Calculated properties

Al3La2O9Y [Cmmm, #65] ((001) in-plane biaxial strain of +1.6%) was studied in optB88-vdW, where its calculated smallest valence-to-conduction band gap at the same k-point equals 3.368 eV.
Within HSEsol, ilmenite CdO3Ti [R-3, #148] is found to have a calculated smallest valence-to-conduction band gap at the same k-point of 4.711 eV. As measured, CdO3Ti (R-3) has a band gap of 4.03 eV (film, 174.85 nm, UV-Vis transmission).
ordered Sn0.5Ge0.5Se [Pmc2_1, #26] was studied in PBE, where its calculated smallest valence-to-conduction band gap at the same k-point equals 0.891 eV.
Within HSE06@PBE, Mg3S5TeZn3 [P3m1, #156] is found to have a calculated smallest valence-to-conduction band gap at the same k-point of 1.320 eV.